MnP-type PtSi(001), film 6.0 angstroms in thickness
functional: PBE
vacuum work function: 4.70 eV
experiment: PtSi (Pnma): work function 4.97 eV

GePt2Si, (100)-cut slab, film thickness ca. 8 Å, Miller indices {110} in the underlying tetragonal lattice, Ti substitution at the outermost Ge positions
functional: PBE
avg. NN distance r_NN: 2.479 Å
thickness t measured between outermost atomic centres: 5.063 Å
substituent–host NN distance in the slab: 2.456 Å

hexagonal NZr [P63/mmc, No. 194], neutral interstitial H (H_{i}), 36-atom simulation cell
functional: optB88-vdW
D(E) averaged from about 0.4 eV below to about 0.4 eV above E_F: 0.262 states/eV per atom

rhombohedral AlCdInO4(11-20) [R3m, No. 160], film 5.0 angstroms in thickness
functional: WC
electron affinity χ: 4.77 eV

rhombohedral CrCuS2 [R3m, No. 160], neutral Cr-on-Cu antisite (Cr_{Cu}), supercell size: 28 atoms, reference: pure elements
functional: r²SCAN
remark: doubtful: it includes the strain energy of another functional's geometry
defect formation enthalpy ΔH_f: 0.76 eV

zinc-blende CdO(110), film 10.6 angstroms in thickness
functional: LDA
computed smallest valence-to-conduction band gap at the same k-point: 0.381 eV
experiment: bulk CdO (rock salt, Fm-3m): smallest direct gap 2.3 eV

monoclinic Fe3Ni2(100) [C2/m, No. 12], film 5.8 angstroms in thickness
functional: PBE
vacuum work function: 4.59 eV

orthorhombic BiSbTe3 [Pmc21, No. 26], neutral Te-on-Bi antisite (Te_{Bi}) (site 1 of 2), supercell size: 40 atoms, reference: pure elements
functional: r²SCAN+D4
remark: doubtful: it includes the strain energy of another functional's geometry
defect formation enthalpy ΔH_f: 1.28 eV

monoclinic CN2Ta3 [Cm, No. 8], Ti at the Ta position (Ti_{Ta}) (6-fold site), 1 of 18 replaced
functional: PBE
a-axis lattice constant: 5.203 Å
b lattice parameter: 9.219 Å
cell parameter along the c axis: 2.931 Å
⟨d_NN⟩ (dopant site, 6-fold coordination): 2.179 Å
change in average atomic volume: -0.408 %

TiSiC2 [R3m], neutral Ti interstitial, 28-atom cell
functional: PBE
remark: doubtful: the moment doesn't fit the electron count, so bands are partly filled on this k-mesh
total spin moment per cell: 0.844 μ_B
maximum local spin moment: 0.200 μ_B

orthorhombic Al2GaN3 [Cmc21, No. 36], Hg at the Ga position (Hg_{Ga}), 1 of 4 replaced
functional: PBE
remark: doubtful
computed maximum bandgap in the neighbourhood of the Fermi energy: 1.928 eV
experiment: Al2GaN3 (alloy, P63mc): band gap 4.87 eV (film, optical transmittance and reflectance)

trigonal Cd2SSe(11-20) [P3m1, No. 156], film 6.4 angstroms in thickness
functional: PBEsol+D3(BJ)
remark: doubtful: it includes the strain energy of another functional's geometry
surface formation energy: 0.55 J/m^2